{"compound": "InAlP2", "space_group": "Cm", "system": "As dopant on a P site (As(P)) (site 1 of 6), 1 in 18", "method": "HSE06", "calculated widest gap near the Fermi level [eV]": 2.146, "calculated gap between filled and empty levels [eV]": 2.146, "measured": "In0.5Al0.5P (zincblende random alloy, F-43m): smallest direct gap = 2.6 eV (film, low-temperature optical absorption)"}
{"compound": "SnS2", "space_group": "R-3m", "system": "Ti substituting for Sn (site 1 of 2), 1 in 12", "method": "HSE06", "calculated widest gap near the Fermi level [eV]": 1.387, "calculated gap between filled and empty levels [eV]": 1.387, "measured": "undoped SnS2 (P-3m1): band gap = 2.28 eV (single crystal, XPS and inverse photoemission)"}
{"compound": "Bi2Te3", "system": "nanosheet", "method": "r2SCAN+D3(BJ)", "calculated widest gap near the Fermi level [eV]": 1.324, "calculated gap between filled and empty levels [eV]": 1.324}
{"compound": "Sc2MnNiO6", "space_group": "P2_1/c", "system": "neutral O vacancy (V(O)) (site 2 of 3), 40-atom cell", "method": "r2SCAN+rVV10", "remark": "not the ground state", "calculated widest gap near the Fermi level [eV]": 1.015, "calculated gap between filled and empty levels [eV]": 1.015}